Calculations on MgZnO2 in P-4m2 (-2% biaxial strain in the (001) plane) with HSE06@PBE yield a theoretical direct gap Eg,dir of 3.604 eV. Experimentally, MgZnO2 (alloy, P63mc) has a band gap of 4.5 eV (film).
With GFN1-xTB (tight binding), we obtain for wurtzite GaN in P63mc (-2% uniaxial strain along [1-100]) an E(ε) − E(0) of 2.381 meV atom⁻¹ and an applied uniaxial stress (σ > 0 for tension) of -2.946 GPa.
With r2SCAN, we obtain for a 2D form of Al4TeSe2S (uniaxial strain εyy = +4%, y in-plane and ⊥ shortest lattice vector) (remark: without LO-TO splitting) a highest phonon wavenumber at q = 0 (without LO–TO splitting) of 453 1/cm.
With SevenNet-0 (machine-learned potential), we obtain for TaSi7C8 in #160 (remark: without LO-TO splitting) a highest phonon wavenumber at q = 0 (without LO–TO splitting) of 826 1/cm.
Calculations on NaLaHf2O6 in #121 with PBE (remark: doubtful) yield a me* of 1.44 m_e.
Calculations on Ga3Al3As2Sb4 in #8 with PBEsol yield a volume of 27 Å3/atom.
Calculations on galena (PbS) in Fm-3m (-0.75% biaxial strain in the (001) plane) with GW (G0W0@PBE) yield a theoretical energy band gap of 0.8 eV. In experiments on unstrained PbS (Fm-3m), the band gap is 0.41 eV (powder, diffuse reflectance).
Calculations on In3Al3N5P in P3m1 (+1.6% biaxial strain in the (0001) plane) with PET-OMAD-S (machine-learned potential) yield an E(ε) − E(0) of 3.613 meV atom⁻¹ and a half-trace of the in-plane stress tensor (compression negative) of 2.678 GPa.
Calculations on BaCrSb2 in I4/mmm (at 4.5 GPa) with PBEsol yield a dilatation ΔV/V of -8.053 %.
With PBEsol, we obtain for WBC in #187 a formation enthalpy of 0.6 eV atom⁻¹.
Calculations on a 2D form of Cd2AsCl with PBE+D3(BJ) (remark: doubtful) yield an electron work function of 4.5 eV.
With PBE+D3(BJ), we obtain for InTe in #194 (-3.6% isotropic strain within the (0001) plane) (remark: without LO-TO splitting) a highest phonon wavenumber at q = 0 (without LO–TO splitting) of 213 1/cm.
With PBE, we obtain for SnSiS4 in #3 a volume of 26 Å3/atom.
Calculations on PtAs2 in #205 with r2SCAN yield a G_VRH of 98.67 GPa, a Young's modulus (Voigt–Reuss–Hill average) of 243.8 GPa, a C11 of 333.1 GPa, a C12 of 64.04 GPa and a C44 of 80.03 GPa.
Calculations on Ni2Ge in Pnma (-1% biaxial strain in the (100) plane) with WC yield a volume of 12 Å3/atom.
Calculations on ThRu2 in Fd-3m with LDA yield a formation enthalpy of -0.3 eV atom⁻¹. Experiment gives it a formation enthalpy of -86.69 kJ/mol (high-temperature direct synthesis calorimetry).
With LDA, we obtain for ZrS2 in #164 a lowest zone-center optical phonon frequency (negative if imaginary) of 162.5 1/cm.
Calculations on La2GaAlO6 in #123 with PET-OMat-S (machine-learned potential) yield a volume of 12 Å3/atom.
With PBE, we obtain for CuMn2BiTe4 in #8 (+3% isotropic strain within the (010) plane) a maximum first-shell bond length around bismuth of 3.179 angstrom and a perpendicular strain ε⊥ along the (010) normal of -3.246 %.
Calculations on TiAl in #10 with r2SCAN yield a volume of 16 Å3/atom.
With TPSS, we obtain for SrCaSn2O6 in #123 (remark: doubtful: it includes the strain energy of another functional's geometry) a formation enthalpy of -2.2 eV atom⁻¹.
With PBEsol, we obtain for Mg2GeSiN4 in #7 a shortest bond length from N to its first coordination sphere of 1.749 angstrom and a maximum first-shell bond length around nitrogen of 2.110 angstrom.
With PBE, we obtain for SnO2 in I-42d a theoretical energy band gap of 2.3 eV. Experimentally, SnO2 (tetragonal) has a band gap of 3.6 eV (bulk value).
Calculations on a 2D form of WSeTe with WC yield an EA of 3.3 eV.
Calculations on simple cubic Sn with r²SCAN+D3(BJ) yield a volume of 28 Å3/atom. Experimentally, Sn (I41/amd) has a volume of 27.05 Å³/atom (diffraction).
With LDA, we obtain for h-BN in #194 (under uniaxial strain of -0.8% in the [11-20] direction) an E(ε) − E(0) of 1.601 meV atom⁻¹ and an applied uniaxial stress (σ > 0 for tension) of -7.079 GPa.
Calculations on C49 TiSi2 ([100]–[010] shear strain: +3%) with r2SCAN yield a density of electronic states g(E) within roughly 0.2 eV on either side of the Fermi level of 0.236 states/eV per atom.
Calculations on rock-salt HfN in #225 with LDA (remark: doubtful) yield a ⟨vF⟩ of 11.53 10⁵ m/s.
With PBE, we obtain for Co3Ga2Sn2 in #8 a density of electronic states g(E) within roughly 0.2 eV on either side of the Fermi level of 0.890 states/eV per atom, a spin polarization ratio near the Fermi energy of -36.47 % and a maximum spin magnetic moment on a single atom of 0.996 μB.
With PBE, we obtain for Pd3Ru3GeSi2 in P-6 a magnetization M of 0.1 μ_B/atom.
Calculations on LuInScAlO6 in #146 with r²SCAN0 yield a theoretical energy band gap of 6.5 eV.
With PBE0@PBE, we obtain for Zn2Sn3O8 in #12 a theoretical direct gap Eg,dir of 3.952 eV.